monoclinic Na4GaI2Cl3 [Cm] by r2SCAN -> density 3.141 g/cc, mean nearest-neighbor separation 2.905 Å, lattice parameter along the a axis 14.18 Å, b 4.252 Å, cell parameter along the c axis 10.50 Å, β (conventional cell) 119.4 °
orthorhombic Sc5GaN6 [Pmmm] by SevenNet-0 (machine-learned potential) -> E_f -1.65 eV/atom
orthorhombic HSF [P212121] by r²SCAN+D4 (remark: doubtful: it relaxed to a cell whose proportions differ from the given one's by over 8%) -> calculated E_gap 2.49 eV
cubic Al2RuPd [Fm-3m], at the lattice parameters of Hf2RuPd by HSE06 -> electronic DOS in a window of about ±0.2 eV centered on the Fermi energy 0.415 states/eV per atom
wurtzite GaP [P63mc], 2 GPa by r²SCAN+D4 -> calculated E_gap 1.74 eV; vs measured: GaP (P63mc): band gap 2.19 eV (nanostructure, film, 10 K, photoluminescence excitation)
orthorhombic Cu2SiS2Se [Imm2], at the lattice parameters of Cu2GeS2Se by MN12-SX -> calculated E_gap 1.27 eV
tetragonal Ag2CuAsS4 [I-42m] by LDA -> bulk modulus B 77 GPa
Cu2PS4 [I-42m], +1.2% biaxial strain in the (001) plane by PBEsol -> volume per atom 18.7 Å3/atom
Au2AgSn2 [P3m1] by HSE06 -> calculated E_gap 0.00 eV
tetragonal CsKTl2Pb2 [P4mm] by LDA -> volume per atom 36.3 Å3/atom
KLi2F3 [Immm], -0.8% biaxial strain in the (010) plane by HISS (remark: without LO-TO splitting) -> highest Γ-point phonon frequency 498 cm⁻¹
hexagonal Sc2As [P-62m] by optB88-vdW (remark: doubtful: the average over energy may be far from the value at the Fermi level itself, and can even change the other way) -> electronic DOS in a window of about ±0.2 eV centered on the Fermi energy 1.267 states/eV per atom
monoclinic K2CdBr2Cl2 [C2/m] by PET-OMAD-S (machine-learned potential) -> E_f -1.54 eV/atom
orthorhombic Sc2Ni2Si [Immm], under biaxial strain of -0.75% in the (001) plane by PBEsol -> lowest ω_opt(Γ) (< 0 if imaginary) 162.4 cm⁻¹
rhombohedral Pd5Pb [R32] by r²SCAN+SOC -> calculated E_gap 0.00 eV
hexagonal LaPtP [P63/mmc] by r2SCAN -> volume per atom 21.2 Å3/atom